How well do first-principles methods describe Li6Si2O7 (P-421m)?

Volume: lab: 9.68 Å³/atom (diffraction) | calculated: r2SCAN+rVV10 9.44 Å³/atom; DFT (r2SCAN) 9.53 Å³/atom; the RPA on the volume (on PBEsol's orbitals) 9.62 Å³/atom; hybrid DFT (HSE06) 9.56 Å³/atom